Benchmark for chalcopyrite AgInTe2

Direct gap: calculated: DD-RSH-CAM 1.09 eV; mTASK, on the r2SCAN+rVV10 structure 1.29 eV; SCAN 0.32 eV; BEEF-vdW 0.06 eV; DFT (r2SCAN) 0.54 eV; PBEsol-1/2, on the r2SCAN+rVV10 structure 1.14 eV; PBE+D3 0.15 eV; GW (G0W0 from HSE06) 1.09 eV; r2SCAN+rVV10, corrected for spin-orbit coupling 0.37 eV; PBE0 1.58 eV; HSE06, corrected for spin-orbit coupling 0.75 eV; evGW0@r2SCAN 0.91 eV; EV93 0.61 eV; GW (G0W0 from r2SCAN) 0.90 eV | expt.: 1.12 eV (smallest direct gap, 300 K, absorption)
Lattice constant c: calculated: vdW-DF2 13.39 Å; DFT (PBE) 13 Å; revPBE 13.12 Å; rVV10 13.04 Å; revTPSS 12.82 Å; r2SCAN+rVV10 12.74 Å; DFT-LDA 12.63 Å; hybrid DFT (HSE06) 12.82 Å; PBE0 12.82 Å; DFT (PBEsol) 12.77 Å; HSEsol 12.67 Å; BLYP 13.3 Å; vdW-DF-cx 12.81 Å; DFT (r2SCAN) 12.84 Å | expt.: 12.64 Å (chalcopyrite, polycrystal, X-ray powder diffraction)
Hole mobility at 300 K: calculated: AMSET without the carriers' screening of phonons (r2SCAN's bands fitted to HSE06's, with spin-orbit coupling) 115 cm²/(V s) | expt.: 100 cm²/(V s); 5.83 cm²/(V s) (polycrystal, 96% dense, 5.2e+16 carriers per cm³, 295 K, Hall mobility, Hall effect)
Longitudinal speed of sound: calculated: PET-MAD-S 1.6+D3(BJ) (machine-learned potential) 3.081 km/s; PET-OMAD-S+D3(BJ) (machine-learned potential) 3.331 km/s; WC 3.235 km/s; DFT (r2SCAN) 3.228 km/s; SevenNet-l3i5 (machine-learned potential) 3.003 km/s; SOGGA 3.277 km/s; r2SCAN+D3(BJ) 3.25 km/s; DFT (PBEsol) 3.258 km/s; PET-OMAD-S (machine-learned potential) 3.207 km/s; PET-OMat-S (machine-learned potential) 3.033 km/s; DFT-LDA 3.427 km/s; SevenNet-l3i5+D3(BJ) (machine-learned potential) 2.95 km/s; r2SCAN+rVV10 3.25 km/s; DFT (PBE) 3.104 km/s | expt.: 3.12 km/s (at room temperature, by ultrasonic pulse-echo, on a polycrystal); 3.125 km/s (polycrystal, 295 K, ultrasonic pulse-echo); 3.159 km/s (diamond-like, ceramic, ultrasonic resonance interference)
Volume: calculated: RPBE 36.7 Å³/atom; WC 33.71 Å³/atom; DFT (PBEsol) 33 Å³/atom; PBE0 34.12 Å³/atom; DFT (r2SCAN) 34.09 Å³/atom; vdW-DF-cx 33.37 Å³/atom; hybrid DFT (HSE06) 34.2 Å³/atom; BLYP 37.69 Å³/atom; BEEF-vdW 36.18 Å³/atom; DFT-LDA 31.85 Å³/atom; vdW-DF3-opt2 33.93 Å³/atom; OFR2 33.08 Å³/atom; vdW-DF2 38.58 Å³/atom; PBE+D3(BJ) 33.2 Å³/atom | expt.: 33.02 Å³/atom (diffraction)
Thermal expansion at 300 K: calculated: PET-OMAD-S (machine-learned potential) 11.07 10⁻⁶/K; DFT (PBEsol) 5.195 10⁻⁶/K; DFT (r2SCAN) 7.234 10⁻⁶/K | expt.: 4.3 10⁻⁶/K (chalcopyrite, polycrystal)